DFT results

## Ga3AlO6 [Cm]
SevenNet-0 (machine-learned potential) results
E_form: -2.18 eV atom⁻¹

## In4Ga2P3As3 [P3m1]
SCAN results
remark: doubtful: it includes the strain energy of another functional's geometry
E_form: -0.32 eV atom⁻¹

## PtTe [R-3m]
SevenNet-l3i5 (machine-learned potential) results
remark: doubtful: it includes the strain energy of another functional's geometry
E_form: -0.36 eV atom⁻¹

## TiSe [P63/mmc]
PBEsol results
E_form: -1.21 eV atom⁻¹
measured: TiSe (phase not stated): formation enthalpy = -222 kJ/mol, or -1.15 eV/atom (298.15 K, provisional value, uncertainty 42 kJ/mol, phase homogeneity range uncertain, calorimetry)

## fluorite-type Al2Cu
PBE results
E_form: -0.19 eV atom⁻¹
measured: Al2Cu (I4/mcm): formation enthalpy = -9.75 kcal/mol, or -0.141 eV/atom (298 K)

## Sb2Y3Al3N8 [Pm]
PET-OMat-S+D3(BJ) (machine-learned potential) results
E_form: -1.02 eV atom⁻¹

## tetragonal WSi2 [I4/mmm]
PBEsol results
remark: doubtful: it includes the strain energy of another functional's geometry
E_form: -0.44 eV atom⁻¹
measured: formation enthalpy = -92.9 kJ/mol, or -0.321 eV/atom (tetragonal)

## La3Pb7 [Cmmm]
PBE+D3(BJ) results
remark: doubtful: it includes the strain energy of another functional's geometry
E_form: -0.53 eV atom⁻¹

## LiCaN [Pnma]
r2SCAN results
E_form: -0.81 eV atom⁻¹
measured: formation enthalpy = -217 kJ/mol (powder, high-temperature oxide melt drop solution calorimetry)

## ScInGa2O6 [P-3m1]
PBE results
remark: doubtful: it includes the strain energy of another functional's geometry
E_form: -2.16 eV atom⁻¹

## Hf3ZrN4 [Pmmm]
optB88-vdW results
remark: doubtful: it includes the strain energy of another functional's geometry
E_form: -2.11 eV atom⁻¹

## Hf3Fe3PbGe2 [P-62m]
PBEsol results
E_form: -0.36 eV atom⁻¹

## MgZnAl4S8 [F-43m]
LDA results
E_form: -1.32 eV atom⁻¹

## HfTiO4 [I41/a]
PBE results
remark: doubtful: it includes the strain energy of another functional's geometry
E_form: -3.20 eV atom⁻¹
measured: HfTiO4 (orthorhombic alpha-PbO2 type, disordered, Pbcn): formation enthalpy = -2034 kJ/mol (powder, 298 K, oxide-melt solution calorimetry with tabulated oxide enthalpies)

## Hf3MoW2C3N3 [P31m]
r2SCAN results
remark: doubtful: it includes the strain energy of another functional's geometry
E_form: -0.73 eV atom⁻¹

## Al4SbAs3 [P-43m]
PET-OMat-S (machine-learned potential) results
E_form: -0.37 eV atom⁻¹

## SiO2 [I-4]
SevenNet-0 (machine-learned potential) results
E_form: -2.84 eV atom⁻¹
measured: SiO2 (cristobalite): formation enthalpy = -909.5 kJ/mol (298 K, marked uncertain)

## 3C-SiC [F-43m]
PBEsol+D3 results
remark: doubtful: it includes the strain energy of another functional's geometry
E_form: -0.27 eV atom⁻¹
measured: formation enthalpy = -73.1 kJ/mol (give or take 0.033, at 298 K)

## ZrSSe [P63mc]
r2SCAN results
remark: doubtful: it includes the strain energy of another functional's geometry
E_form: -1.50 eV atom⁻¹

## HfTiSi2Te8, sheet
PET-MAD-S 1.6+D3(BJ) (machine-learned potential) results
E_form: -0.37 eV atom⁻¹

## SnPb3Te4 [Pm-3m]
MACE-MPA-0 (machine-learned potential) results
E_form: -0.40 eV atom⁻¹

## Zr3Ag3Sn2 [P4mm]
LDA results
E_form: -0.30 eV atom⁻¹

## Al3NAs2 [I-4m2]
PBE results
E_form: -0.48 eV atom⁻¹

## FePbGeTaO6 [F-43m]
PBE results
E_form: -1.54 eV atom⁻¹

## Ge2SeS [Pmc21]
PET-OMAD-S (machine-learned potential) results
remark: doubtful: it includes the strain energy of another functional's geometry
E_form: -0.26 eV atom⁻¹

## LaGaO3 [I4/mcm]
PBEsol results
E_form: -2.81 eV atom⁻¹

## BiSb [P21/m]
LAK results
remark: doubtful: it includes the strain energy of another functional's geometry
E_form: 0.05 eV atom⁻¹

## vacancy-ordered double perovskite Cs2PbCl6 [Fm-3m]
PBE+D3(BJ) results
remark: doubtful: it includes the strain energy of another functional's geometry
E_form: -1.52 eV atom⁻¹

## TiWN2 [P-6m2]
PBEsol results
E_form: -1.22 eV atom⁻¹

## TiTa2NbC4 [R3m]
PET-OMAD-S (machine-learned potential) results
E_form: -0.77 eV atom⁻¹

## HfTiSi2 [Pmc21]
SevenNet-0 (machine-learned potential) results
E_form: -0.81 eV atom⁻¹

## NbS2Cl2 [C2/m]
PET-MAD-S 1.6+D3(BJ) (machine-learned potential) results
E_form: -1.32 eV atom⁻¹